Simulation summary

Calculations on Ni$_{4}$Cu$_{4}$Ru (I4/mmm, #139) with SevenNet-l3i5 (machine-learned potential) yield a volume of 11 Å³/atom.
Calculations on Ge$_{3}$SSe$_{3}$Te$_{2}$ (P3m1, #156) with r2SCAN+D3(BJ) yield a volume of 24 Å³/atom.
With DFT (r2SCAN), we obtain for Pd$_{2}$LiSb (Fm$\bar{3}$m, #225) a volume of 16 Å³/atom.
With CHGNet 0.3.0+D3(BJ) (machine-learned potential), we obtain for Mo$_{3}$Se$_{4}$Te$_{2}$ (P3m1, #156) (at 1 GPa) a volume of 21 Å³/atom.
With r2SCAN+SOC, we obtain for Ag$_{2}$Y$_{3}$La (P4/mmm, #123) (+2.4% uniaxial strain along [110]) a volume of 28 Å³/atom.
With DFT (r2SCAN), we obtain for Pt2Ni3Pb4 (P3m1) (-0.75% biaxial strain in the (0001) plane) a volume of 19 Å³/atom.
With PET-OMat-S (machine-learned potential), we obtain for V$_{2}$Ti$_{2}$C$_{3}$ (R3m, #160) (-2% biaxial strain in the (0001) plane) a volume of 10 Å³/atom.
With DFT-PBEsol, we obtain for ULi$_{2}$Se$_{3}$ (C2/m, #12) a volume of 21 Å³/atom.
With SevenNet-l3i5 (machine-learned potential), we obtain for CoCd$_{6}$ (R$\bar{3}$, #148) a volume of 20 Å³/atom.
With HSE06+D3, we obtain for SbAlCl$_{6}$ (C2/m, #12) (+1% biaxial strain in the (010) plane) a volume of 33 Å³/atom.
With TPSS, we obtain for MoSiC$_{2}$ (P$\bar{4}$m2, #115) a volume of 12 Å³/atom.
With DFT-PBEsol, we obtain for Ni$_{4}$Au$_{5}$ (C2/m, #12) a volume of 14 Å³/atom.
Calculations on Ta4Pd (Fmmm) with DFT-PBEsol yield a volume of 17 Å³/atom.
Calculations on B$_{2}$Al$_{5}$P$_{7}$ (R3m, #160) (at 2 GPa) with CHGNet 0.3.0 (machine-learned potential) yield a volume of 17 Å³/atom.
With PET-OMAD-S (machine-learned potential), we obtain for NbSiC$_{2}$ (P6$_{3}$mc, #186) a volume of 12 Å³/atom.
With DFT-PBEsol, we obtain for MnS (manganous sulfide) (P6$_{3}$/mmc, #194) a volume of 13 Å³/atom. Experiment gives MnS (F-43m) a volume of 21.95 Å³/atom (diffraction).